First-principles data

crystal & space group & system & theory & remark & highest Γ-point phonon frequency [cm^-1] & measured \\
\hline
Heusler Co₂MnGa & Fm3̄m & +4.5% [111] uniaxial strain & DFT-HSE06 & doubtful; without LO-TO splitting & 252 & Co2MnGa (Fm-3m): highest zone-centre phonon 260 cm⁻¹ (film, room-temperature infrared reflectance and transmittance) \\
CaO2 & C2/c & -1.5% biaxial strain in the (001) plane & DFT-r2SCAN & without LO-TO splitting & 902 & - \\
SnGe5 & Imm2 & - & DFT-r2SCAN & without LO-TO splitting & 284 & - \\
GeGa₂O₄ & Ama2 & (010)-plane biaxial strain: +2% & DFT-PBEsol & without LO-TO splitting & 825 & - \\
Ag₂CuAl₃ & P3m1 & - & DFT-PBEsol & without LO-TO splitting & 343 & - \\
Sr₂CaAl & P4/mmm & - & DFT-PBEsol & without LO-TO splitting & 190 & - \\
ScZrW4 & F-43m & -2.25% biaxial strain in the (111) plane, other dimensions held & DFT-HSE06 & without LO-TO splitting & 280 & - \\
Cu₂HgZrSe₂Te₂ & Fmm2 & (100)-plane biaxial strain: -1% & PET-OMat-S (machine-learned potential) & without LO-TO splitting & 252 & - \\
LaAuO₂ & R3̄m & (0001)-plane biaxial strain: +1.5% & N12 & without LO-TO splitting & 620 & - \\
BaLaMg₂ & P4/mmm & - & DFT-r2SCAN & without LO-TO splitting & 185 & - \\
Ru₂CuPtO₈ & Immm & under biaxial strain of -1.5% in the (100) plane, other dimensions fixed & PET-OMat-S (machine-learned potential) & without LO-TO splitting & 742 & - \\
Rb₂ZnGeSe₄ & I4̄2m & - & PET-OMAD-S (machine-learned potential) & without LO-TO splitting & 272 & - \\
CsKS & P4₂/mmc & - & DFT-PBEsol & without LO-TO splitting & 177 & - \\
MgRhNiIn & F4̄3m & - & DFT-HSE06 & without LO-TO splitting & 282 & - \\
ordered Mg₀.₇₅Zn₀.₂₅Te & P4̄3m & - & DFT-HSE06 & without LO-TO splitting & 275 & - \\
Mn₂FeAl & F4̄3m & - & PET-OMat-S (machine-learned potential) & without LO-TO splitting & 366 & - \\
zinc-blende aluminum arsenide & F4̄3m & (111)-plane biaxial strain: +1% & DFT-PBEsol & without LO-TO splitting & 350 & unstrained AlAs (zinc blende, F-43m): highest zone-centre phonon 363 cm⁻¹ (Raman) \\
PtNO₂F₆ & Cmmm & - & rVV10 & without LO-TO splitting & 2312 & - \\
Sc4Co & I4/m & -0.5% biaxial strain in the (100) plane & DFT-PBEsol & without LO-TO splitting & 239 & - \\
MnP-type platinum silicide & - & - & DFT-PBEsol & without LO-TO splitting & 405 & - \\
Zr₄FeNi & P4/mmm & - & EAM (force field) & without LO-TO splitting & 230 & - \\
Mg2ZnCdSe4 & Cm & - & DFT-r2SCAN & without LO-TO splitting & 298 & - \\
hexagonal Li3P & P63/mmc & at 6 GPa & DFT-PBEsol & without LO-TO splitting & 556 & - \\
CeAg2Cd & Fm-3m & on the lattice of CeAg2In & DFT-r2SCAN & doubtful; without LO-TO splitting & 136 & - \\
WCo₂B₄ & Immm & - & DFT-PBEsol & without LO-TO splitting & 832 & - \\
Sn5Si3 & Amm2 & - & DFT-PBEsol & without LO-TO splitting & 386 & - \\
MgTe (magnesium telluride) & R3m & - & DFT-PBEsol & without LO-TO splitting & 269 & - \\
ZnO (zinc oxide) & P4₂/mnm & - & DFT-r2SCAN & without LO-TO splitting & 589 & ZnO (P63mc): highest zone-centre phonon 552 cm⁻¹ (the silent B1 mode, at 10 K, by inelastic neutron scattering, on a single crystal) \\
Mg7CdO8 & R-3m & - & DFT-r2SCAN & without LO-TO splitting & 697 & - \\
Pb₃Ge₁₁ & R3m & - & DFT-r2SCAN & without LO-TO splitting & 270 & - \\
InGaAl₂O₆ & R3̄ & +1% [0001] uniaxial strain & DFT-r2SCAN & without LO-TO splitting & 706 & - \\
InGa₄P₄Sb & R3m & shear strain of +4.5% between the [112̄0] and [11̄00] directions & PET-MAD-S 1.6 (machine-learned potential) & without LO-TO splitting & 381 & - \\